When cubic NbRuCoIr intermetallic (No. 216) is calculated with PBEsol+DMFT, the largest lasting moment of a d shell in the paramagnet is 0.859 μB, the largest instantaneous moment of a d shell is 1.729 μB and the mass enhancement of the quasiparticles is 1.719.
We ran PBEsol on rhombohedral InAlSb$_2$ (indium aluminum antimonide) (No. 160) and found that its lowest optical phonon at the zone centre (negative if imaginary) is 38.14 cm⁻¹.
We ran r2SCAN on monoclinic Rb$_2$K$_2$AuBr$_2$Cl (No. 10) (+2.4% equibiaxial strain in (001)) and found that its energy relative to the unstrained cell is 2.273 meV/atom and its mean in-plane stress, positive in tension is 0.416 GPa.
We ran r2SCAN on tetragonal Ti$_4$NiAg intermetallic (No. 123) (+2% equibiaxial strain in (110)) and found that its strain normal to the (110) plane is -2.320 %.
When wurtzite InP (P63mc) is calculated with Vashishta (force field), the volume is 26 Å³/atom. Measurements on InP (F-43m) find a volume of 25.27 Å³/atom (diffraction).
We ran PBEsol on monoclinic Sc$_6$Zn$_6$SnPb$_2$ intermetallic (No. 12) (P = 9 GPa) and found that its density of states within about 0.4 eV of the Fermi level is 0.706 states/eV per atom.
When rhombohedral PbHg$_2$ZnS$_4$ (lead mercury zinc sulfide) (No. 160) is calculated with r2SCAN, the mean electron mass is 0.16 m_e.
We ran r²SCAN+rVV10 on CoNiFe6 (Cmmm) (+4.5% shear strain between [010] and [100]) and found that its density of states within about 0.2 eV of the Fermi level is 0.586 states/eV per atom, its spin polarisation near the Fermi level is -55.81 % and its largest spin moment on one atom is 2.859 μB.